Simulation summary

crystal	space group	case	measured	functional	remark	result
PtCoNiSi6	#44	-	-	MACE-MPA-0 (machine-learned potential)	-	lowest optical phonon at the zone centre (negative if imaginary) 77.26 cm⁻¹
Sr2ScNbO6	#123	-	-	DFT-r2SCAN	-	formation energy -3.39 eV/atom
CaMnSbBr	#25	-	-	DFT-PBEsol	not the ground state	computed band gap 0.00 eV
double perovskite barium nickel tungstate	-	-	ordered moment 2.3 μB (perovskite, for Ni, neutron diffraction)	DFT-r2SCAN	-	largest spin moment on one atom 1.667 μB
tetragonal LaC2	I4/mmm	+1.6% uniaxial strain along [001], other dimensions held	-	MACE-MPA-0 (machine-learned potential)	-	lowest optical phonon at the zone centre (negative if imaginary) 255.8 cm⁻¹
Mg6Zn2CN	P4/mmm	-	-	DFT-PBE	-	volume 16.5 Å³/atom
CsInPb2F6	#146	-	-	SevenNet-0 (machine-learned potential)	-	elastic constant C44 9.83 GPa; Poisson's ratio (Hill average) 0.344; longitudinal speed of sound in a polycrystal 2.084 km/s; transverse speed of sound in a polycrystal 1.017 km/s; elastic Debye temperature 119.8 K
W2MoO9	#65	-	-	PET-MAD-S 1.6 (machine-learned potential)	-	bulk modulus 167 GPa
PtSe2 (platinum(IV) selenide)	-	ultrathin sheet	-	DFT-PBEsol	-	ionization energy 5.73 eV
HfGeTi2Se8	#25	-	-	optB86b-vdW	-	computed band gap 0.00 eV
TiNbRu4IrAl3	#38	-1.5% biaxial strain parallel to (100)	-	DFT-PBEsol	doubtful	density of states within about 0.2 eV of the Fermi level 0.397 states/eV per atom
ScCo3B2	#191	with the lattice vectors of ErCo3B2	-	DFT-PBEsol	-	mean distance to the nearest neighbour 2.185 Å; mean distance from the Sc site to its 20 nearest neighbours 2.879 Å
cubic strontium titanium trioxide	-	+2% axial strain along [110] at fixed cross-section	-	rigid-ion Morse (force field)	-	energy relative to the unstrained cell 4.554 meV/atom; uniaxial stress, positive in tension 5.911 GPa
InScO3	#161	-	-	DFT-PBEsol	-	formation energy -2.62 eV/atom
WSSe	#156	uniaxial strain ε = +0.75% along [11-20]	WSSe (P3m1): optical gap 1.84 eV (film, 1 layer, photoluminescence band centre)	GFN1-xTB (tight binding)	-	computed band gap 1.21 eV
Sr2TiTaO6	#123	strained +0.75% in shear between [110] and [001]	-	vdW-DF-C09	-	computed band gap 0.00 eV
ordered Hf0.5Ti0.5VO4	#6	+0.8% biaxial strain parallel to (010)	-	PET-OMat-S (machine-learned potential)	-	volume 17.8 Å³/atom
ordered Sn0.375Si0.125Ge0.5	#215	-	-	DFT-PBE	-	bulk modulus 51 GPa
InGaS2	R3m	-	-	PBEsol+D3	-	volume 22.7 Å³/atom
HfWO5	#31	-	-	HSE06@PBE	-	computed smallest direct gap 2.580 eV
K3Cl2Br	#164	-2% biaxial strain parallel to (0001)	-	PBE0	-	computed smallest direct gap 6.650 eV
Ti3VO8	#71	-	-	DFT-PBEsol	-	formation energy -2.89 eV/atom
ordered W0.5Mo0.5O3	#123	-	-	DFT-PBEsol	-	formation energy -2.07 eV/atom
ordered KTa0.5Nb0.5O3	#160	(0001) plane strained biaxially by -2.25%, remaining dimensions unchanged	unstrained KTa0.5Nb0.5O3 (alloy): band gap 3.6 eV	DFT (LDA)	doubtful: the cell may not be fully relaxed	computed band gap 1.85 eV